DFT results

[PBE+D3(BJ)] ordered SnS₀.₇₅Se₁.₂₅ in Cm, -2% equibiaxial strain in (100): directionally averaged hole effective mass (harmonic mean) = 0.445 m_0, E_strain = 8.013 meV/atom, direction-averaged in-plane stress σip (positive for tension) = -2.707 GPa
[PET-OMAD-S (machine-learned potential)] tetragonal Ta₅Si₃, +2.4% equibiaxial strain in (001): atomic volume = 16.1 Å^3/atom [experiment: unstrained Ta5Si3 (I4/mcm): volume 15.44 Å³/atom (diffraction)]